compound, space group, case, method, remark, result, experiment
Li2HgI4, I-4, -, revPBE+D3(BJ), -, θ_D from the mean sound velocity 108.9 K, -
CrPC, R-3m, -, rev-vdW-DF2, -, heat of formation 0.4 eV/atom, -
2H-tin disulfide, -, -, GW (G₀W₀@LDA), -, calculated bandgap energy 2.1 eV, "band gap = 2.25 eV (2H polytype, hexagonal layered, single crystal, 300 K, FTIR optical absorption)"
Cd₂SSe, "Cm, #8", -, DFT (LDA), doubtful: it includes the strain energy of another functional's geometry, heat of formation -0.6 eV/atom, -
PbBi, "P4/mmm, #123", -, DFT-PBE, -, ρ 10.69 g/cm³, -
LuSi2NbO8, I-4m2, -, DFT-PBE, -, "calculated direct gap E_g,dir 2.793 eV", -
Mo2Se3Te, P3m1, "+1% biaxial strain in the (0001) plane, other dimensions held", PBE+D3(BJ), -, electron band mass 0.56 m_0, -
zinc oxide (ZnO), "P4₂/mnm, #136", -, PBE+D3, doubtful: it includes the strain energy of another functional's geometry, energy relative to wurtzite 30.28 meV/atom, -